DFT results

We ran PET-MAD-S 1.6 (machine-learned potential) on Sr2Pd4As3Bi (P-4m2) and found that its elastic modulus C44 is 28.08 GPa, its Voigt-Reuss-Hill Poisson ratio ν_VRH is 0.360, its vL (polycrystal) is 3.884 km/s, its shear sound speed (polycrystalline) is 1.818 km/s and its elastic-constant Debye temperature TD is 220.3 K.
When tetragonal CHN (I4mm) (at 0.5 GPa) is calculated with HSE06+D3, the cell volume per atom is 13.0 Å^3/atom.
We ran DFT-r2SCAN on TaNb2Si3Ge3 (C2) and found that its average of the 10 shortest interatomic distances from the Ta site is 2.751 angstrom.
We ran DFT (LDA) on In2AsP (Imm2) and found that its calculated bandgap is 0.00 eV.
When FeCo5Pd (R3m) is calculated with PET-OMat-S (machine-learned potential), the E_f is 0.07 eV per atom.
When Fe5Co2Pt2Ni (P4mm) is calculated with BEEF-vdW, the net spin moment is 1.85 μB/atom.
We ran PET-MAD-S 1.6+D3(BJ) (machine-learned potential) on C6H11NO2 (P-1) (+0.5% uniaxial strain along [010]) and found that its strain-induced change in total energy is -0.218 meV/atom.
We ran HISS on VNi (P4/mmm) and found that its elastic modulus C13 is 149.6 GPa, its elastic modulus C33 is 421.3 GPa, its elastic modulus C44 is 128.2 GPa, its Voigt-Reuss-Hill Poisson ratio ν_VRH is 0.328, its vL (polycrystal) is 6.719 km/s and its shear sound speed (polycrystalline) is 3.397 km/s.
When AgZnCdTlS4 (Aem2) is calculated with DFT-HSE06, the calculated bandgap is 1.42 eV.
We ran DFT (LDA) on Ag8Zr (I4/mmm) and found that its density of states N(E) averaged over approximately EF ± 0.2 eV is 0.639 states/eV per atom.
When Ta3Pb (I-42m) ((110) plane strained biaxially by -4.5%) is calculated with SevenNet-l3i5 (machine-learned potential), the cell volume per atom is 19.7 Å^3/atom.
When CrV3P4 (Pm) ((001) plane strained biaxially by +1%) is calculated with vdW-DF-cx, the calculated bandgap is 0.00 eV.
When Co2NiSn (P4/mmm) is calculated with PBEsol+DMFT, the calculated bandgap is 0.00 eV.
When Nb3Al2 (P4/mbm) is calculated with MS2, the calculated bandgap is 0.00 eV.
We ran DFT-PBEsol on Hf2GaC (R3m) and found that its cell volume per atom is 15.9 Å^3/atom.
When FeCo4Mn8 (C2/m) (at 8 GPa) is calculated with DFT-PBEsol (remark: doubtful), the cell volume per atom is 10.0 Å^3/atom.
We ran DFT-PBEsol on Mg4GaIn5 (P4/mmm) and found that its cell volume per atom is 22.3 Å^3/atom.
We ran DFT-HSE06 on TaRu (Cmcm) and found that its calculated bandgap is 0.00 eV.
We ran DFT-PBEsol on Ca3Mo2O7 (I4/mmm) and found that its cell volume per atom is 12.4 Å^3/atom.
We ran PET-OMAD-S+D3(BJ) (machine-learned potential) on YInS3 (Cmc21) and found that its minimum optical phonon frequency ω_min at the Γ point (imaginary modes negative) is 31.52 cm-1.
When VNi5 (C2/m) (same cell size and shape as TiNi5) is calculated with r2SCAN+rVV10, the density of states N(E) averaged over approximately EF ± 0.2 eV is 1.051 states/eV per atom.
We ran DFT-r2SCAN on YNi3B2 (P6/mmm) and found that its cell volume per atom is 11.0 Å^3/atom.
We ran DFT-PBEsol on ZrPtGe4 (P2/m) and found that its density of states N(E) averaged over approximately EF ± 0.2 eV is 0.527 states/eV per atom.
We ran vdW-DF3-opt1 on TaPd (Pm-3m) and found that its density of states N(E) averaged over approximately EF ± 0.2 eV is 1.272 states/eV per atom, its ⟨vF⟩ is 4.023 10⁵ m/s and its total-energy difference E − E_P4/nmm is 348.1 meV/atom.
We ran DFT-r2SCAN on Ba3SrMg4 (P4/mmm) (uniaxial strain ε = +3% along [001]) and found that its average strain perpendicular to the loading direction is -1.328 %.
When ScGaAl2P4 (C2/m) is calculated with OFR2, the density of states N(E) averaged over approximately EF ± 0.2 eV is 0.280 states/eV per atom.
When HfTaNb2S8 (C2/m) (+3% biaxial strain in the (100) plane, other dimensions held) is calculated with HSE06+D3(BJ), the calculated bandgap is 0.00 eV.
When AlTa2W8 (C2/m) is calculated with DFT-HSE06, the cell volume per atom is 16.1 Å^3/atom.
When FrCsNaSb (P-3m1) is calculated with DFT-HSE06, the calculated lowest direct bandgap is 0.825 eV, the Hill shear modulus is 5.98 GPa, the Hill-averaged Young's modulus is 14.83 GPa, the elastic modulus C11 is 22.87 GPa, the elastic modulus C12 is 8.12 GPa and the elastic modulus C13 is 6.91 GPa.
Experimentally, CO2 (alpha-CO2 (cubic), Pa-3) has a highest zone-centre phonon of 2344 cm⁻¹ (film, 65 K, infrared transmission spectroscopy). When CO2 (P42/mnm) (at 4 GPa) is calculated with rVV10 (remark: without LO-TO splitting), the ω_max(Γ) is 2284 cm-1.
We ran DFT-r2SCAN on SrIrNi (Imma) (uniaxial strain ε = +0.8% along [100]) and found that its maximum first-shell Ni–neighbour separation r_max is 2.679 angstrom and its average strain perpendicular to the loading direction is -0.321 %.
We ran DFT-PBEsol on YLu5Ru4Ni2 (I4/mmm) and found that its cell volume per atom is 17.7 Å^3/atom.